{"compound": "VMn5P4", "space_group": "Cmc2_1", "method": "GGA-PBE", "E_form [eV per atom]": -0.52}
{"compound": "ZnPbSTe", "space_group": "R3m", "method": "PET-OMAD-S (machine-learned potential)", "volume per atom [A^3/atom]": 23.8}
{"compound": "TiTaAlC", "space_group": "P6_3mc", "method": "r²SCAN", "remark": "doubtful: it includes the strain energy of another functional's geometry", "energy per atom referenced to the P-3m1-ordered phase with 0% unlike pairs [meV/atom]": -33.52}
{"compound": "In2Ga2N3Sb", "space_group": "Amm2", "method": "PET-OMAD-S (machine-learned potential)", "minimum optical phonon frequency ω_min at the Γ point (imaginary modes negative) [cm^-1]": 58.01}
{"compound": "LaMn2Ag3", "space_group": "P6/mmm", "method": "MACE-MPA-0 (machine-learned potential)", "GH [GPa]": 35.12, "isotropic Young's modulus in the Voigt–Reuss–Hill (VRH) scheme [GPa]": 90.28, "elastic constant C11 [GPa]": 101.8, "elastic constant C12 [GPa]": 41.60, "elastic constant C13 [GPa]": 53.28, "elastic constant C33 [GPa]": 144.2}
{"compound": "CsNaPb2I6", "space_group": "P4/mmm", "method": "LDA", "remark": "doubtful: it includes the strain energy of another functional's geometry", "E_form [eV per atom]": -1.09}
{"compound": "tiemannite (HgSe)", "method": "SCAN", "remark": "without LO-TO splitting", "ω_max(Γ) [cm^-1]": 105, "experiment": "highest zone-centre phonon 133 cm⁻¹ (90 K, Raman scattering)"}
{"compound": "Mn2OTe", "space_group": "Pmm2", "method": "PET-OMat-S (machine-learned potential)", "remark": "doubtful: it relaxed to a cell whose proportions differ from the given one's by over 8%", "GH [GPa]": 24.84, "isotropic Young's modulus in the Voigt–Reuss–Hill (VRH) scheme [GPa]": 65.55, "Poisson's ratio (Voigt–Reuss–Hill average)": 0.319, "longitudinal wave velocity of the polycrystalline aggregate [km s⁻¹]": 4.336, "transverse elastic wave velocity in the polycrystal [km s⁻¹]": 2.233, "Debye temperature (elastic) [K]": 269.3}